DFT results

When CoPtF6 (R-3) (-0.8% biaxial strain in the (10-10) plane) is calculated with r2SCAN+rVV10, the total magnetic moment per atom is 0.38 μB per atom.
As measured, unstrained BaFeO3 (cubic perovskite, Pm-3m) has a saturation moment per atom of 0.7 μB (powder, in a saturating field, magnetisation). We ran r2SCAN meta-GGA on cubic BaFeO3 (+1.2% biaxial strain in the (111) plane) and found that its total magnetic moment per atom is 0.80 μB per atom.
When CaCoMnGe2 (I-4m2) (+1% biaxial strain in the (001) plane) is calculated with GGA-PBEsol, the total magnetic moment per atom is 0.45 μB per atom.
We ran LDA (VWN) on Co2PdPt5 (I4/mmm) (+1.2% uniaxial strain along [001]) and found that its total magnetic moment per atom is 0.70 μB per atom.
When orthorhombic copper metagermanate (-0.5% biaxial strain in the (001) plane) is calculated with HSE03 (remark: not the ground state), the total magnetic moment per atom is 0.20 μB per atom.
When AlB2-type chromium diboride (P6/mmm) (+0.75% biaxial strain in the (11-20) plane) is calculated with SOGGA, the total magnetic moment per atom is 0.17 μB per atom.
We ran AM05+U on Ba3FeBi2O9 (P-3m1) (at 3 GPa) and found that its total magnetic moment per atom is 0.30 μB per atom.
We ran GGA-PBEsol on NiRhF6 (R-3) (-2.4% biaxial strain in the (0001) plane) and found that its total magnetic moment per atom is 0.37 μB per atom.
When DyZr2N3 (P-3m1) is calculated with optB86b-vdW+U (remark: doubtful: the cell isn't fully relaxed), the total magnetic moment per atom is 0.84 μB per atom.
When Ba2MnO2Cl2 (I4/mmm) (on the lattice of Sr2MnO2Cl2) is calculated with DFT-LDA, the total magnetic moment per atom is 0.62 μB per atom.
We ran HSE06 hybrid DFT on CrAu2 (Fmmm) and found that its total magnetic moment per atom is 0.00 μB per atom.
We ran MS0 on NaOsF6 (R-3) and found that its total magnetic moment per atom is 0.38 μB per atom.
When Sc4Mn5RuSn2 (C2/m) is calculated with GGA-PBEsol, the total magnetic moment per atom is 0.76 μB per atom.
We ran TM on EuZn2GaSi (I4mm) and found that its total magnetic moment per atom is 1.37 μB per atom.
When FePt2 (Immm) is calculated with HSE12s (remark: doubtful: it relaxed to a cell whose proportions differ from the given one's by over 8%), the total magnetic moment per atom is 1.46 μB per atom.
We ran LAK on Co2AgGa2 (P-3m1) and found that its total magnetic moment per atom is 0.62 μB per atom.
When ZnCrO3 (R-3) is calculated with AM05, the total magnetic moment per atom is 0.40 μB per atom.
We ran GGA-PBEsol on Ti2FeIr2PdAl2 (P-4m2) and found that its total magnetic moment per atom is 0.07 μB per atom.
We ran DFT-LDA on NaCeSe2 (R-3m) and found that its total magnetic moment per atom is 0.25 μB per atom.
Experimentally, ZrCo2Sn (Fm-3m) has a saturation moment per atom of 0.41 μB. When ZrCo2Sn (I4/mmm) is calculated with GGA-PBEsol, the total magnetic moment per atom is 0.50 μB per atom.
We ran DFT-LDA on Cr2MoRh6Pt3 (C2/m) and found that its total magnetic moment per atom is 0.35 μB per atom.
When MnRu2Bi (Immm) is calculated with r2SCAN meta-GGA, the total magnetic moment per atom is 1.04 μB per atom.
When FeCuC5N6O (I4mm) (-2.4% biaxial strain in the (001) plane) is calculated with PBEsol+U+SOC, the total magnetic moment per atom is 0.07 μB per atom.
We ran r2SCAN+rVV10 on TiAu5 (Cmmm) and found that its total magnetic moment per atom is 0.16 μB per atom.
Measurements on Co2FeSn (Fm-3m) find a saturation moment per atom of 1.295 μB (film, 5 K, magnetometry). When Co2FeSn (P4/mmm) is calculated with TM, the total magnetic moment per atom is 1.40 μB per atom.
When NiCu (Amm2) is calculated with r2SCAN meta-GGA, the total magnetic moment per atom is 0.20 μB per atom.
When La2NiPdMn2Ge4 (C222) is calculated with r2SCAN meta-GGA, the total magnetic moment per atom is 0.82 μB per atom.
When LaMn2Ge2N (Cmmm) (-1% biaxial strain in the (001) plane) is calculated with GGA-PBEsol, the total magnetic moment per atom is 0.00 μB per atom.
When Sr2MnO3 (Immm) (+0.5% uniaxial strain along [010]) is calculated with DFT-LDA, the total magnetic moment per atom is 0.57 μB per atom.
We ran BEEF-vdW on LaBiRuAlO6 (R3) (at 6 GPa) and found that its total magnetic moment per atom is 0.10 μB per atom.
Experimentally, unstrained VPt3 (Pm-3m) has a saturation moment per atom of 0.025 μB (4.2 K, high-field magnetization to 150 kOe). We ran LAK on VPt3 (Pm-3m) (-2% uniaxial strain along [111]) (remark: doubtful) and found that its total magnetic moment per atom is 0.36 μB per atom.
We ran r2SCAN meta-GGA on AgCr2BiF8 (I422) and found that its total magnetic moment per atom is 0.67 μB per atom.